Calculated properties

Compound  Symmetry  Theory  Result  expt.
rhombohedral ordered YSb0.5As0.5  R-3m  the RPA on formation and cohesion (on PBEsol's orbitals)  energy of formation from the elements within the RPA -1.53 eV per atom; cohesive energy in the random-phase approximation 4.92 eV per atom  -
monoclinic CaRuF5  C2/c  GGA-PBE  cell volume per atom 15.5 Å3/atom  -
orthorhombic K2MgS2  Ibam  r²SCAN  net magnetic moment μ 0.00 μB per atom  -
orthorhombic NaGaO2  Pna21  HSE  net magnetic moment μ 0.00 μB per atom  -
MnF4  I41/a  HSE  calculated energy gap 4.27 eV  -
GdScWO6  P2/c  r2SCAN+U  site magnetic moment (max.) 6.88 μB; magnetisation μ0M 0.00 T; magnetic energy difference ΔE = E_other − EFM (lowest-energy other order) -1 meV per magnetic atom  -
rhombohedral CsSbF6  R-3  HSE  calculated smallest direct band-gap energy Eg,dir 7.88 eV; calculated density 3.85 g/cm^3; E_compound − E_competing phases -103 meV/atom  -
hexagonal Pb3IF5  P-6m2  GGA-PBE  net magnetic moment μ 0.00 μB per atom  -
monoclinic NiFeVO5  C2/c  r2SCAN+U  formation energy from the elements -1.86 eV per atom  -
tetragonal AgAlS2  P-4m2  HSE  cell volume per atom 21.4 Å3/atom  AgAlS2 (P3m1): volume 18.14 Å³/atom (diffraction)
tetragonal Li2PtSb  P4/nmm  r²SCAN  calculated energy gap 0.00 eV  -
monoclinic ordered Ba0.5Ca0.5MoO4  C2/c  HSE  cell volume per atom 19.0 Å3/atom  -